crystal	space group	system	experiment	functional	result
ordered Sn0.75Si0.25C	#215	biaxially strained by +1.2% in the (001) plane	-	HSE	theoretical smallest direct gap 2.342 eV
InGaS3	#161	biaxially strained by +1.5% in the (0001) plane	unstrained InGaS3 (P61): band gap 2.73 eV (imaging spectroscopic ellipsometry)	PBE0	theoretical band gap 1.8 eV
Ti4CN3	#12	biaxially strained by +2.25% in the (001) plane	-	r²SCAN	volume 10 Å³ per atom
zinc-blende silver monobromide	-	-	AgBr (phase not stated): smallest direct gap 4.44 eV (4.2 K, exciton peak plus binding energy, optical absorption)	HSE06@PBE	theoretical smallest direct gap 2.414 eV